| formula | space group | case | functional | remark | result | experiment |
|---|---|---|---|---|---|---|
| BaSi₂ | P6/mmm | - | SCAN | doubtful: it includes the strain energy of another functional's geometry | energy of formation -0.3 eV per atom | BaSi2 (Pnma): formation enthalpy = -140 kJ/mol (powder, Knudsen effusion vapour pressures) |
| metacinnabar (HgS) | - | (110) slab, 14.6 Å film | HSE06 | - | ionization potential 6.0 eV | HgS (phase not stated): ionisation energy = 5.9 eV (photoelectric threshold) |